## Au (space group Fm-3m)
PBEsol results
near-Fermi-level density of states (DOS, window half-width ≈ 0.2 eV): 0.283 states/eV per atom
⟨v_F⟩: 13.40 10⁵ m/s
Hill-averaged shear modulus G_H: 24.47 GPa
Hill-averaged Young's modulus: 70.16 GPa
elastic stiffness c12: 167.4 GPa
elastic stiffness c44: 36.35 GPa
experiment: shear modulus 28.5 GPa (polycrystal, hard-drawn), Young's modulus 78 GPa (fcc), C12 157 GPa (single crystal, 298 K, adiabatic), C44 42.4 GPa (single crystal, 300 K)

## GeBi₄Te₇ (space group P3̄m1)
GLLB-SC results
theoretical electronic band gap: 0.8 eV
experiment: band gap 0.21 eV (electrical resistivity)

## MnSeO₄ (manganese selenate) (space group Cmcm), ferromagnetic
r²SCAN results
volume per atom: 13 Å^3/atom
experiment: MnSeO4 (Pnma): volume 13.39 Å³/atom (diffraction)

## NiCoPBr (space group P3m1)
PBE results
volume per atom: 18 Å^3/atom

## TlBiS₂ (thallium bismuth sulfide) (space group R3̄m), biaxially strained by +0.75% in the (0001) plane
PBE results
theoretical E_g^dir: 0.470 eV
experiment: unstrained TlBiS2 (R-3m): band gap 0.4 eV

## BaSrO₂ (barium strontium oxide) (space group P4/mmm), at a pressure of 3 GPa
GW (G₀W₀@PBE) results
theoretical electronic band gap: 3.4 eV

## ZrSi₂O (space group Cmmm)
PBEsol results
near-Fermi-level density of states (DOS, window half-width ≈ 0.2 eV): 0.330 states/eV per atom

## PdPt₃GeSi₃ (space group Pm), biaxially strained by +1.5% in the (100) plane
r²SCAN results
near-Fermi-level density of states (DOS, window half-width ≈ 0.2 eV): 0.250 states/eV per atom
strain energy E_s: 5.442 meV atom⁻¹
average in-plane stress (σ_xx + σ_yy)/2 (tensile > 0): 3.856 GPa

## BaSr7Zn4S12 (space group Pm)
PBEsol results
theoretical E_g^dir: 2.271 eV

## MnSi₂ (manganese disilicide) (space group Fm3̄m)
SevenNet-l3i5 (machine-learned potential) results
remark: without LO-TO splitting
top zone-centre optical mode: 347 cm-1

## Sc₂SiO₅ (scandium oxyorthosilicate) (space group Cmc2₁)
PBE results
volume per atom: 12 Å^3/atom

## In₃GaSb₄ (indium gallium antimonide) (space group P3m1)
PET-OMAD-S (machine-learned potential) results
Hill-averaged shear modulus G_H: 20.07 GPa
Hill-averaged Young's modulus: 52.01 GPa
elastic stiffness c11: 69.72 GPa
elastic stiffness c12: 31.74 GPa
elastic stiffness c13: 23.36 GPa
elastic stiffness c33: 85.00 GPa